First-principles data

rev-vdW-DF2 predicts that Ge2As2Te5 [P-3m1] (-2% biaxial strain in the (0001) plane) has a (0001) out-of-plane strain of 2.279 %.
SevenNet-l3i5 (machine-learned potential) predicts that monoclinic LuYNi₄Si₄ [C2/m, no. 12] ((001) in-plane biaxial strain of -1.5%) has a volume of 14.5 Å3/atom.
PBE0 predicts that ZrWO5 [I4mm] has a theoretical direct gap E_g,dir of 3.508 eV.
non-SCC DFTB+LJ (tight binding) predicts that h-boron nitride ((0001) in-plane biaxial strain of -3%) (remark: doubtful) has a directional harmonic mean hole mass ⟨1/m_h*⟩⁻¹ of 0.841 mₑ.
DFT (PBE) predicts that ErRuNiSi2 [I-4m2] has a length of lattice vector a of 3.969 angstrom, a unit-cell parameter c of 10.04 angstrom, a ρ_calc of 8.044 g cm⁻³ and a mean nearest-neighbor separation of 2.496 angstrom.
DFT (PBE) predicts that cubic Bi₃InN₄ [Pm3̄m, no. 221] has a near-Fermi-level density of states (DOS, window half-width ≈ 0.2 eV) of 0.195 states/eV per atom.
PET-OMat-S (machine-learned potential) gives rhombohedral AuCoSn₂ [R3, no. 146] a VRH shear modulus G of 28.54 GPa, a Hill Young's modulus E_H of 77.93 GPa, a c11 of 121.7 GPa, a c12 of 86.48 GPa, a c13 of 71.34 GPa and a c33 of 170.4 GPa.
DFT (PBEsol) gives rhombohedral FeMg₃S₈ [R3̄, no. 148] a formation energy from the elements of -0.83 eV per atom.
r2SCAN meta-GGA predicts that monoclinic Ta₄WMo₃N₈ [C2/m, no. 12] ((010) in-plane biaxial strain of +1.5%) has a longest center-to-vertex distance in the Mo coordination polyhedron of 2.242 angstrom and a (010) out-of-plane strain of -1.191 %.
In the lab, HFeO2 (α (goethite), Pnma) shows an ordered moment of 4 μB (for Fe). r2SCAN meta-GGA gives monoclinic HFeO₂ [C2/c, no. 15] a largest local magnetic moment (spin contribution) of 3.992 μ_B.
r2SCAN meta-GGA predicts that monoclinic W₃MoO₁₂ [Cm, no. 8] (external pressure of 5 GPa) has a volume of 13.6 Å3/atom.
DFT (PBE) gives tetragonal ZnNb₂Se₆ [P4₂/mnm, no. 136] a theoretical bandgap energy of 0.00 eV.
PBE+D3(BJ) gives rhombohedral Sc₂SeTe₂ [R3m, no. 160] a volume of 26.9 Å3/atom.
DFT (PBEsol) gives Li4AgF5 [C2/m] (-1.5% biaxial strain in the (001) plane) an electron effective mass m* of 1.07 mₑ.
MACE-MPA-0 (machine-learned potential) predicts that tetragonal HfGe₂SnO₈ [P4̄m2, no. 115] has a lowest zone-center optical phonon frequency (negative if imaginary) of -55.16 1/cm.
DFT (PBE) predicts that tetragonal divanadium hydride [I4₁/amd, no. 141] has a volume of 9.6 Å3/atom.
Experiment gives unstrained Te (P3121) a volume of 34.00 Å³/atom (diffraction). DFT-LDA predicts that trigonal tellurium [P3₁21, no. 152] ((0001) in-plane biaxial strain of -1%) has a volume of 30.7 Å3/atom.
DFT (PBEsol) gives tetragonal GeSnO₂ [P4mm, no. 99] a bulk modulus K of 49 GPa.
revPBE predicts that monoclinic In₃Ag₅S₄ [Cm, no. 8] (remark: doubtful: it includes the strain energy of another functional's geometry) has a formation energy from the elements of -0.02 eV per atom.
Experimentally, unstrained Sr2MgMoO6 (I4/m) has a band gap of 2.7 eV (powder, diffuse reflectance). HSEsol predicts that Sr2MgMoO6 [I4/m] (+2.4% uniaxial strain along [100], other dimensions held) has a theoretical direct gap E_g,dir of 3.496 eV.
r2SCAN meta-GGA gives cubic BaSrCrBiSe₆ [F4̄3m, no. 216] a net magnetic moment μ of 0.30 μ_B/atom.
PBE+U predicts that trigonal Mn₂Au₅O₆ [P3̄1m, no. 162] has a volume of 13.5 Å3/atom.
PBE+D3(BJ) gives trigonal InGa₃Se₃S [P3m1, no. 156] an electron effective mass m* of 0.12 mₑ.
In the lab, GeSb2Te4 (phase not stated) shows a formation enthalpy of -92 kJ/mol. DFT (PBE) predicts that tetragonal GST124 [I4̄m2, no. 119] (remark: doubtful: it includes the strain energy of another functional's geometry) has a formation energy from the elements of 0.01 eV per atom.
DFT (PBE) predicts that orthorhombic CoNiCu₂ [Pmm2, no. 25] has a formation energy from the elements of 0.06 eV per atom.
HSE06 hybrid DFT gives trigonal Ga₂AlPSb₂ [P3m1, no. 156] a theoretical bandgap energy of 0.00 eV.
DFT-LDA predicts that monoclinic Ta₂Mo₂SeTe₇ [Pm, no. 6] ((001) in-plane biaxial strain of +1.5%) has a near-Fermi-level density of states (DOS, window half-width ≈ 0.4 eV) of 0.479 states/eV per atom.
DFT (PBE) predicts that tetragonal Sr₂TiHfO₆ [I4/m, no. 87] (remark: doubtful) has a directional harmonic mean hole mass ⟨1/m_h*⟩⁻¹ of 2.035 mₑ.
HSE06@PBE predicts that trigonal MgZnSe₂ [P3m1, no. 156] has a theoretical direct gap E_g,dir of 2.638 eV.
MACE-MPA-0 (machine-learned potential) predicts that trigonal TiTa₂V₅C₄ [P3m1, no. 156] has a volume of 11.9 Å3/atom.
DFT (PBEsol) predicts that hexagonal HfNb₃N₄ [P6̄m2, no. 187] (under biaxial strain of -2.25% in the (101̄0) plane, other dimensions fixed) has a near-Fermi-level density of states (DOS, window half-width ≈ 0.2 eV) of 0.182 states/eV per atom and a half-trace of the in-plane stress tensor (compression negative) of -20.11 GPa.
r2SCAN+rVV10 predicts that cubic CoNi [Fd3̄m, no. 227] (remark: doubtful: it includes the strain energy of another functional's geometry) has a formation energy from the elements of 0.01 eV per atom.